Simulation summary

monoclinic K₂Na₃(CN₂)₂(N₃) in C2/m; r²SCAN; E_f: -0.42 eV/atom
monoclinic thallium niobium oxide TlNbO₄ in P2/c; HSE; E_f: -1.87 eV/atom
tetragonal Zn₂SbI in P-4m2; r2SCAN+rVV10; E_f: -0.23 eV/atom
rhombohedral CsTl(NO₃)₂ in R3m; r²SCAN; E_f: -0.82 eV/atom
tetragonal potassium vanadium oxide K₃VO₄ in I-42m; r²SCAN; E_f: -2.30 eV/atom
tetragonal MnGeTe₂ in P4/mmm; r2SCAN+rVV10; E_f: -0.27 eV/atom
hexagonal lithium thorium boride LiThB in P-62m; GGA-PBE; E_f: 0.06 eV/atom
cubic Li-Hg compound LiHg₃ in Fm-3m; r²SCAN; E_f: -0.18 eV/atom [experiment: LiHg3 (P63/mmc): formation enthalpy -113 kJ/mol]
cubic Mg-Pb compound MgPb₃ in Pm-3m; GGA-PBEsol; E_f: -0.02 eV/atom
tetragonal hafnium tantalum selenide HfTaSe in P4/nmm; r2SCAN+rVV10; E_f: -0.87 eV/atom
orthorhombic lanthanum iridium boride LaIr₂B₂ in Fddd; r²SCAN; E_f: -0.85 eV/atom
AgCuThTe3 in Cmcm; r2SCAN+rVV10; E_f: -0.70 eV/atom
cubic Ca-Sn compound CaSn₃ in Pm-3m; r²SCAN; E_f: -0.36 eV/atom [experiment: formation enthalpy -0.466 eV per atom (give or take 0.044, at 298 K)]
KLi4Bi2I in P4/mmm; r2SCAN+rVV10; E_f: -0.67 eV/atom
hexagonal scandium bismuth arsenide Sc₂BiAs in P6₃/mmc; r²SCAN; E_f: -1.21 eV/atom
tetragonal barium zinc oxide BaZnO₂ in I-42d; r²SCAN; E_f: -2.17 eV/atom